DFT results

PBEsol predicts that PbHgZnSe3 (space group P3m1) has an average volume per atom of 29.3 Å³/atom.
HSE06 predicts that KNiGaF6 (space group P312) (spins 120° spiral) has a calculated electronic band gap of 6.65 eV.
SevenNet-l3i5 (machine-learned potential) predicts that MnCu5Sb (space group P4/mmm) has a formation enthalpy of 0.09 eV/atom.
HSE06 gives B20 RuGe (space group P213) (-0.75% uniaxial strain along [001]) (remark: doubtful) a calculated Eg (direct) of 0.645 eV. In experiments on unstrained RuGe (B20 cubic, P213), the band gap is 0.15 eV (ceramic, electrical resistivity).
PBEsol gives Ta3Hg (space group Pm-3n) a minimum optical phonon frequency ω_min at the Γ point (imaginary modes negative) of 63.26 cm^-1.
r2SCAN predicts that CrIr (space group P4/mmm) (on the lattice of VIr) has a mean nearest-neighbor separation of 2.660 Å and an average of the 12 shortest interatomic distances from the Cr site of 2.688 Å.
EAM (force field) gives PtPd2Ni6 (space group C2/m) a minimum optical phonon frequency ω_min at the Γ point (imaginary modes negative) of 101.3 cm^-1.
DSH+SOC predicts that C4H7I2NS2 (space group Cc) (+0.8% uniaxial strain along [010]) has a calculated Eg (direct) of 4.112 eV.
PBEsol gives Ag3TeSe4 (space group Cmmm) (-1% uniaxial strain along [001]) a strain energy of 0.347 meV/atom and a longitudinal stress in uniaxial tension (+) or compression (−) of -0.529 GPa.
PBEsol gives Ca3ZnO (space group Pm-3m) (-2% biaxial strain in the (110) plane) an average volume per atom of 21.0 Å³/atom.
PET-OMat-S (machine-learned potential) predicts that Co3Cu (space group P-6m2) has an average volume per atom of 11.1 Å³/atom.
PET-OMAD-S (machine-learned potential) predicts that Ti6PdSn (space group P3) has an average volume per atom of 16.4 Å³/atom.
r2SCAN predicts that Sr2HfZrP4 (space group P2/m) (P2/m order with 46% unlike pairs) has a lattice constant a of 6.791 Å, a lattice parameter b of 3.921 Å, a unit-cell edge length c of 7.244 Å, a density ρ of 5.156 g/cm^3 and a mean nearest-neighbor separation of 2.761 Å.
DSH predicts that montroydite (HgO) (space group Pnma) has a calculated electronic band gap of 3.19 eV. As measured, it has a band gap of 1.9 eV (powder).
SCAN0 gives Ac2SiI2 (space group P-3m1) a calculated electronic band gap of 1.59 eV.
optB88-vdW predicts that palladium monotelluride (PdTe) (space group Fm-3m) has a D(E) averaged from about 0.2 eV below to about 0.2 eV above EF of 0.656 states/eV per atom, an average vF of 9.114 10⁵ m/s, a Hill shear modulus of 24.19 GPa, a Young's modulus E in the Hill approximation of 66.57 GPa, a relative energy vs. the P63/mmc polymorph of 61.91 meV/atom and a VRH Poisson's ratio of 0.376.
GLLB-SC gives CdClI (space group P21/m) (+3.6% uniaxial strain along [001], other dimensions held) a CBM effective mass of 0.39 m_0.
PBEsol gives BaNiTe2O8 (space group R-3) (spins parallel) a total magnetic moment per atom of 0.17 μB per atom.
r2SCAN gives CsY2TlSe4 (space group P-6m2) an average volume per atom of 30.8 Å³/atom.
r2SCAN gives ZrMg2Ga (space group I4/mmm) an average volume per atom of 20.5 Å³/atom.
optB88-vdW predicts that WGaP (space group C2) (+1.5% biaxial strain in the (001) plane) has a D(E) averaged from about 0.2 eV below to about 0.2 eV above EF of 0.303 states/eV per atom.
optB88-vdW predicts that HfZr2NbTe8 (space group P2/m) has a D(E) averaged from about 0.4 eV below to about 0.4 eV above EF of 0.477 states/eV per atom.
LAK gives TaNbPd (space group P4/nmm) an average volume per atom of 17.8 Å³/atom.
r2SCAN+D3(BJ) gives CClN (space group I4mm) (at 2 GPa) a threshold energy for strong absorption (10 per micrometer) of 6.608 eV, a R(589 nm) of 7.455 %, a refractive index at 589 nm of 1.751, an imaginary part of the refractive index at 589 nm of 0.000, a refractive index at 193 nm of 2.658 and an imaginary part of the refractive index at 193 nm of 0.032.